DFT results

formula & symmetry & system & method & calculated band gap [eV] & experiment \\
\hline
rhombohedral V$_{6}$Ru$_{7}$ & R-3m, rhombohedral & -0.75% strain applied along the [0001] axis & DFT (r2SCAN) & 0.00 & - \\
orthorhombic PdGe & Cmcm, orthorhombic & lattice parameters set to PdSb values & DFT (r2SCAN) & 0.00 & - \\
Ta2Nb3Pt & Cmmm & - & DFT-PBEsol & 0.00 & - \\
tetragonal ordered PbZr$_{0.5}$Ti$_{0.5}$N$_{2}$ & P4mm, tetragonal & - & GLLB-SC & 1.28 & - \\
orthorhombic Sc$_{3}$BiO$_{7}$ & Cmcm, orthorhombic & lattice parameters set to Y$_{3}$BiO$_{7}$ values & hybrid DFT (HSE06) & 2.54 & - \\
orthorhombic YNiSe$_{3}$ & Pnma, orthorhombic & - & hybrid DFT (HSE06) & 0.00 & - \\
monoclinic ordered Sr$_{0.5}$Ca$_{0.5}$N$_{2}$ & C2, monoclinic & at 2 GPa & r2SCAN+rVV10 & 0.00 & - \\
tetragonal SO$_{2}$ & P4$_{2}$/mnm, tetragonal & - & HSE06+D3(BJ) & 0.00 & - \\
monoclinic AlGaO$_{3}$ & C2/c, monoclinic & +1.6% equibiaxial strain in (001), other strain components zero & DD-r2SCANH & 6.03 & AlGaO3 (alloy, R-3c): band gap 6.45 eV (film, XPS energy-loss onset) \\
rhombohedral AsTe$_{2}$ & R-3m, rhombohedral & - & rVV10 & 0.00 & - \\
Mo2Cu3 & P4/nmm & on the lattice of Ta2Cu3 & DFT-PBEsol & 0.00 & - \\
monoclinic ordered GeS$_{0.25}$Se$_{0.5}$Te$_{0.25}$ & Pm, monoclinic & - & rev-vdW-DF2 & 0.50 & - \\
rhombohedral Pd$_{2}$Co$_{3}$Ni$_{2}$ & R3m, rhombohedral & biaxially strained by -3% in the (11-20) plane & PBEsol+DMFT & 0.00 & - \\
cubic CoPt$_{3}$ & Pm-3m, cubic & +2% equibiaxial strain in (110), other strain components zero & PBEsol+SOC & 0.00 & - \\
trigonal InAl$_{5}$PSb$_{5}$ & P3m1, trigonal & - & PBEsol0 & 1.11 & - \\
tetragonal Cu$_{2}$BiMnSe$_{4}$ & I-42m, tetragonal & - & AM05 & 0.00 & - \\
triclinic TiSnSe$_{4}$O$_{12}$ & P-1, triclinic & - & LAK & 3.16 & - \\
ZrTaSnSe6 & Cm & on the lattice of ZrTaSnS6 & HSEsol & 0.00 & - \\
Zn2Si2P3As & C2 & - & hybrid DFT (HSE06) & 1.92 & - \\
Ag2CuPTe4 & I-4 & - & hybrid DFT (HSE06) & 0.52 & - \\
monoclinic C$_{4}$H$_{4}$O$_{2}$ & P2$_{1}$, monoclinic & +3% equibiaxial strain in (001), other strain components zero & r2SCAN+D3(BJ) & 3.99 & - \\
rhombohedral ordered Hg$_{0.8}$Zn$_{0.2}$Se$_{0.2}$Te$_{0.8}$ & R3m, rhombohedral & - & r2SCANh & 0.00 & - \\
Pb3SnS4 & C2/c & -1.5% uniaxial strain along [001], other dimensions held & hybrid DFT (HSE06) & 0.36 & - \\
tetragonal Mn$_{2}$CoAl$_{3}$ & P4/mmm, tetragonal & biaxially strained by -3% in the (001) plane & r2SCAN-L & 0.00 & - \\
hexagonal W$_{2}$MoS$_{6}$ & P-6m2, hexagonal & - & HSE06+D3(BJ) & 1.39 & - \\
COS & R3m & at 4 GPa & r2SCAN+D3(BJ) & 4.50 & - \\
Fe3Pt2Pd3 & P-4m2 & +4.5% biaxial strain in the (001) plane, other dimensions held & DFT-PBEsol & 0.00 & - \\
monoclinic AuSbSe & C2/m, monoclinic & - & hybrid DFT (HSE06) & 0.00 & - \\
trigonal Fe$_{8}$RuNi & P3m1, trigonal & - & DFT-PBEsol & 0.00 & - \\
stannite Cu2CdSiTe4 & I-42m & - & hybrid DFT (HSE06) & 1.31 & - \\
BaGe7P12 & R-3 & +1% biaxial strain in the (0001) plane & hybrid DFT (HSE06) & 1.61 & unstrained BaGe7P12 (R-3): band gap 1.6 eV (powder, diffuse reflectance) \\
TiNi6As & P4/mmm & on the lattice of TiNi6Sb & SG4 & 0.00 & - \\